First-principles data

| Crystal | Symmetry | Case | Method | Result | expt. |
|---|---|---|---|---|---|
| monoclinic MnSiCO | Cm | (001) in-plane biaxial strain of +0.75% | PBE | unit-cell parameter a 5.386 Å; unit-cell parameter b 3.168 Å; lattice parameter c 5.363 Å; crystal density 4.029 g/cm3; mean nearest-neighbour (NN) spacing 1.861 Å; minimum first-shell distance around O 1.765 Å | - |
| monoclinic Nb6C5 | C2/m | - | PBEsol | unit-cell parameter a 5.441 Å; unit-cell parameter b 9.403 Å; lattice parameter c 5.431 Å; crystal density 7.837 g/cm3; mean nearest-neighbour (NN) spacing 2.132 Å; angle β between the conventional lattice vectors a and c 109.6 ° | a = 5.447, b = 9.435, c = 5.447 Å (diffraction, on the paper's own axes) |
| hexagonal NbC | P6_3/mmc | - | PBE | unit-cell parameter a 3.705 Å; lattice parameter c 4.442 Å; crystal density 6.596 g/cm3; mean nearest-neighbour (NN) spacing 2.139 Å | NbC (cubic, Fm-3m): density = 7.82 g/cm³ (theoretical (fully dense)) |
| cubic Dy3Co6Ga2 | Im-3m | - | PBE | unit-cell parameter a 8.867 Å | - |
| rhombohedral CaSnSe2 | R-3m | - | PBE | unit-cell parameter a 4.262 Å; lattice parameter c 21.10 Å; crystal density 4.753 g/cm3; mean nearest-neighbour (NN) spacing 3.009 Å; minimum first-shell distance around Ca 2.992 Å; longest center-to-vertex distance in the Ca coordination polyhedron 2.992 Å | - |
| monoclinic SnGeSiN4 | Pm | - | PBEsol | unit-cell parameter a 7.912 Å; unit-cell parameter b 3.130 Å; lattice parameter c 7.951 Å; crystal density 5.181 g/cm3; mean nearest-neighbour (NN) spacing 1.834 Å; angle β between the conventional lattice vectors a and c 116.3 ° | - |
| NbSiC2 | P3m1 | - | PBEsol | unit-cell parameter a 3.201 Å; lattice parameter c 16.41 Å; crystal density 4.963 g/cm3; mean nearest-neighbour (NN) spacing 1.961 Å | - |
| HfSSe | P3m1 | +1.5% biaxial strain in the (0001) plane | PBE+D3(BJ) | unit-cell parameter a 3.714 Å; lattice parameter c 5.876 Å; crystal density 6.848 g/cm3; mean nearest-neighbour (NN) spacing 2.595 Å; minimum first-shell distance around Hf 2.551 Å; longest center-to-vertex distance in the Hf coordination polyhedron 2.683 Å | - |